First-principles data

[WC] NaIO2F2 [Cmcm], substitutional Pb impurity at the Na site, substituted fraction x = 1/4 (remark: doubtful: it includes the strain energy of another functional's geometry): substitution energy = 2.52 eV
[DFT (PBEsol)] MgCdSe2 [I-42d], (110) surface, 10.6 Å film: mean nearest-neighbour distance = 2.552 angstrom, film thickness t from the outermost nuclear positions = 8.928 angstrom, shortest interatomic distance d_min = 2.504 angstrom
[DFT (PBE)] MoCo3 [Pm-3m] (remark: doubtful: it includes the strain energy of another functional's geometry): heat of formation = 0.00 eV/atom; vs expt.: MoCo3 (P63/mmc): formation enthalpy = -21.2 kJ/mol (298 K, solid-electrolyte emf data)
[PBE0@PBE] Li2ZnSiGeO6 [P2]: calculated electronic band gap = 6.07 eV
[PBE0] AlGaInP3 [Cm], neutral Al on the P site (next to 2 Al, 1 Ga and 1 In), supercell size: 36 atoms: calculated energy separation between the highest filled and lowest empty states = 1.286 eV, largest single-site spin moment (m_max) = 0.172 μ_B
[DFT (PBEsol)] A-type La2O3, neutral interstitial La, supercell size: 30 atoms, chemical potential limit: La-rich: energy of formation = 4.74 eV
[DFT (PBEsol)] rock-salt TiN [Fm-3m], (001) surface, 19.1 Å film (remark: doubtful: it includes the strain energy of another functional's geometry): surface energy per unit area = 1.49 J m⁻²
[DFT (PBE)] tetragonal HfSrO3 (100) surface, 8.6 Å thick layer: electron affinity (EA) = 2.29 eV